Heusler Pd2HfAl (Fm-3m) by rVV10 -> longitudinal wave velocity v_l 4.22 km s⁻¹, S-wave velocity V_S 1.45 km s⁻¹, Debye temperature (Θ_D) 190 K [measured: Debye temperature 177 K (cubic Heusler, calorimetric, heat capacity)]
hexagonal Mn₃Sn (P6₃/mmc) by AM05 -> longitudinal wave velocity v_l 5.36 km s⁻¹, S-wave velocity V_S 2.71 km s⁻¹, Debye temperature (Θ_D) 375 K
cubic antiperovskite MgNi₃C by LAK -> longitudinal wave velocity v_l 6.44 km s⁻¹, S-wave velocity V_S 3.31 km s⁻¹, Debye temperature (Θ_D) 487 K [measured: Debye temperature 280 K (polycrystal, calorimetric, relaxation calorimetry)]
Ti₂AlC MAX phase by MS2 -> longitudinal wave velocity v_l 8.81 km s⁻¹, S-wave velocity V_S 5.56 km s⁻¹, Debye temperature (Θ_D) 760 K [measured: longitudinal speed of sound 8500 m/s (211 MAX phase), transverse speed of sound 5.423 km/s (polycrystal, resonant ultrasound spectroscopy), Debye temperature 741 K (polycrystal, from elastic constants, resonant ultrasound spectroscopy)]
zinc-blende HgSe by rVV10 -> longitudinal wave velocity v_l 2.79 km s⁻¹, S-wave velocity V_S 1.20 km s⁻¹, Debye temperature (Θ_D) 126 K [measured: Debye temperature 151 K (zincblende, from elastic constants, low-temperature limit)]
perovskite NdGaO₃ by revPBE -> longitudinal wave velocity v_l 5.92 km s⁻¹, S-wave velocity V_S 3.20 km s⁻¹, Debye temperature (Θ_D) 459 K [measured: Debye temperature 514.2 K (77 K, from elastic constants, ultrasonic elastic constants)]
sperrylite (PtAs₂) by vdW-DF3-opt2 -> longitudinal wave velocity v_l 4.97 km s⁻¹, S-wave velocity V_S 2.88 km s⁻¹, Debye temperature (Θ_D) 359 K [measured: Debye temperature 325 K (approximate)]
orthorhombic LaTe₃ (Cmcm) by vdW-DF2 -> longitudinal wave velocity v_l 2.89 km s⁻¹, S-wave velocity V_S 1.52 km s⁻¹, Debye temperature (Θ_D) 141 K [measured: Debye temperature 180 K (from the low-temperature heat capacity, on a single crystal)]
rhombohedral S by r²SCAN+D3 -> longitudinal wave velocity v_l 3.28 km s⁻¹, S-wave velocity V_S 1.97 km s⁻¹, Debye temperature (Θ_D) 220 K [measured: S (α, orthorhombic, Fddd): Debye temperature 527 K (298 K)]
Mo2BC (Cmcm) by revTPSS -> longitudinal wave velocity v_l 8.33 km s⁻¹, S-wave velocity V_S 4.80 km s⁻¹, Debye temperature (Θ_D) 728 K [measured: Debye temperature 529 K (orthorhombic, calorimetric, counted per Mo atom only)]
D88 Zr₅Si₃ by GGA-PBEsol -> longitudinal wave velocity v_l 6.53 km s⁻¹, S-wave velocity V_S 3.84 km s⁻¹, Debye temperature (Θ_D) 476 K [measured: Debye temperature 434 K (calorimetric, low-temperature specific heat)]
skutterudite IrSb₃ by optB88-vdW -> longitudinal wave velocity v_l 4.42 km s⁻¹, S-wave velocity V_S 2.57 km s⁻¹, Debye temperature (Θ_D) 285 K [measured: longitudinal speed of sound 4675 m/s (skutterudite, 298 K, ultrasonic), transverse speed of sound 2717 m/s (skutterudite, 298 K, ultrasonic), Debye temperature 303 K (skutterudite)]
L12 TiRh₃ by revPBE -> longitudinal wave velocity v_l 6.13 km s⁻¹, S-wave velocity V_S 3.48 km s⁻¹, Debye temperature (Θ_D) 469 K [measured: Debye temperature 526 K (calorimetric)]
CuAl2-type Zr₂Ni by RPBE -> longitudinal wave velocity v_l 4.39 km s⁻¹, S-wave velocity V_S 1.58 km s⁻¹, Debye temperature (Θ_D) 195 K [measured: longitudinal speed of sound 4.3 km/s (tetragonal CuAl2-type, 300 K, ultrasonic sound velocity), transverse speed of sound 1.801 km/s (tetragonal CuAl2-type, 300 K, ultrasonic sound velocity), Debye temperature 240 K (polycrystal, calorimetric, relaxation calorimetry)]
Ti3AlC2 (P63/mmc) by BEEF-vdW -> longitudinal wave velocity v_l 8.84 km s⁻¹, S-wave velocity V_S 5.51 km s⁻¹, Debye temperature (Θ_D) 774 K [measured: longitudinal speed of sound 8880 m/s (312 MAX phase), transverse speed of sound 5.44 km/s (312 MAX phase), Debye temperature 758 K (312 MAX phase, from elastic constants)]
W (Im-3m) by BLYP -> longitudinal wave velocity v_l 4.95 km s⁻¹, S-wave velocity V_S 2.65 km s⁻¹, Debye temperature (Θ_D) 345 K [measured: longitudinal speed of sound 5.18 km/s (ultrasonic), transverse speed of sound 2.89 km/s (polycrystal, 295 K), Debye temperature 400 K (low-temperature value)]
haydeeite (Cu₃Mg(OH)₆Cl₂) by RPBE -> longitudinal wave velocity v_l 4.48 km s⁻¹, S-wave velocity V_S 2.55 km s⁻¹, Debye temperature (Θ_D) 360 K
NaI (Fm-3m) by r²SCAN+D3 -> longitudinal wave velocity v_l 2.97 km s⁻¹, S-wave velocity V_S 1.71 km s⁻¹, Debye temperature (Θ_D) 175 K [measured: longitudinal speed of sound 2.72 km/s (298 K), transverse speed of sound 1.518 km/s (NaCl structure, polycrystal, derived from elastic constants and density, VRH average), Debye temperature 164 K (calorimetric, near 0 K, from T^3 law)]
pyrite-type NiSe₂ by r²SCAN+rVV10 -> longitudinal wave velocity v_l 4.79 km s⁻¹, S-wave velocity V_S 2.95 km s⁻¹, Debye temperature (Θ_D) 370 K [measured: Debye temperature 297 K (calorimetric, low-temperature limit)]
B20 FeGe by optB88-vdW -> longitudinal wave velocity v_l 5.52 km s⁻¹, S-wave velocity V_S 3.02 km s⁻¹, Debye temperature (Θ_D) 429 K [measured: Debye temperature 390 K (cubic B20, single crystal, calorimetric, low-temperature specific heat)]
PdGa (P213) by r²SCAN+D3 -> longitudinal wave velocity v_l 4.87 km s⁻¹, S-wave velocity V_S 2.44 km s⁻¹, Debye temperature (Θ_D) 335 K
half-Heusler MnNiSb (F-43m) by r²SCAN -> longitudinal wave velocity v_l 4.92 km s⁻¹
karelianite (V₂O₃) by revPBE -> longitudinal wave velocity v_l 8.05 km s⁻¹, S-wave velocity V_S 4.36 km s⁻¹, Debye temperature (Θ_D) 666 K [measured: longitudinal speed of sound 7.517 km/s (α-Al2O3 type (trigonal), single crystal, 273 K, Hill average, ultrasonic pulse), transverse speed of sound 4.058 km/s (α-Al2O3 type (trigonal), single crystal, 273 K, Hill average, ultrasonic pulse), Debye temperature 625.2 K (α-Al2O3 type (trigonal), single crystal, 298 K, from elastic constants, from Hill average moduli, ultrasonic pulse)]
hexagonal close-packed Y by BLYP -> longitudinal wave velocity v_l 4.04 km s⁻¹, S-wave velocity V_S 2.34 km s⁻¹, Debye temperature (Θ_D) 239 K [measured: longitudinal speed of sound 4280 m/s, or 4.28 km/s (α), transverse speed of sound 2420 m/s (α), Debye temperature 240 K (compiled low-temperature limit)]
Ir by vdW-DF-cx -> longitudinal wave velocity v_l 5.57 km s⁻¹, S-wave velocity V_S 3.25 km s⁻¹, Debye temperature (Θ_D) 443 K [measured: longitudinal speed of sound 5285 m/s, or 5.285 km/s (polycrystal, 293 K), transverse speed of sound 3.29 km/s (polycrystal), Debye temperature 420 K (calorimetric, limit T to 0 K)]
CuInTe2 (I-42d) by SCAN -> longitudinal wave velocity v_l 3.61 km s⁻¹, S-wave velocity V_S 1.92 km s⁻¹, Debye temperature (Θ_D) 204 K [measured: longitudinal speed of sound 3.52 km/s (at room temperature, by ultrasonic pulse-echo, on a polycrystal), transverse speed of sound 1.853 km/s (polycrystal, 295 K, ultrasonic pulse-echo), Debye temperature 195 K (chalcopyrite, calorimetric, 0 K value, low-temperature specific heat)]
hexagonal close-packed Os by MS2 -> longitudinal wave velocity v_l 6.05 km s⁻¹, S-wave velocity V_S 3.57 km s⁻¹, Debye temperature (Θ_D) 491 K [measured: longitudinal speed of sound 5750 m/s (polycrystal, 293 K), transverse speed of sound 3340 m/s (hcp), Debye temperature 500 K (compiled low-temperature limit)]
Nb3Ir (Pm-3n) by rVV10 -> longitudinal wave velocity v_l 5.62 km s⁻¹, S-wave velocity V_S 3.02 km s⁻¹, Debye temperature (Θ_D) 382 K [measured: Debye temperature 377 K (A15)]
Ge by rev-vdW-DF2 -> longitudinal wave velocity v_l 4.89 km s⁻¹, S-wave velocity V_S 3.00 km s⁻¹, Debye temperature (Θ_D) 342 K [measured: longitudinal speed of sound 5.5 km/s (single crystal), transverse speed of sound 3.1 km/s (293 K), Debye temperature 374 K]
body-centered cubic V by r²SCAN -> longitudinal wave velocity v_l 6.05 km s⁻¹, S-wave velocity V_S 2.14 km s⁻¹, Debye temperature (Θ_D) 294 K [measured: longitudinal speed of sound 6023 m/s (293 K), transverse speed of sound 2.69 km/s, Debye temperature 380 K (bcc, calorimetric)]
monoclinic B₄C (Cm) by r²SCAN+D4 -> longitudinal wave velocity v_l 14.5 km s⁻¹, S-wave velocity V_S 9.20 km s⁻¹, Debye temperature (Θ_D) 1557 K [measured: B4C (R-3m): longitudinal speed of sound 13.42 km/s (ceramic, density 2.52 g/cm3), transverse speed of sound 8.74 km/s (ceramic, density 2.51 g/cm3), Debye temperature 1370 K (calorimetric)]
Nb₂CAs MAX phase (P6₃/mmc) by vdW-DF3-opt2 -> longitudinal wave velocity v_l 6.93 km s⁻¹, S-wave velocity V_S 3.98 km s⁻¹, Debye temperature (Θ_D) 539 K [measured: Debye temperature 520 K (211 MAX phase, calorimetric)]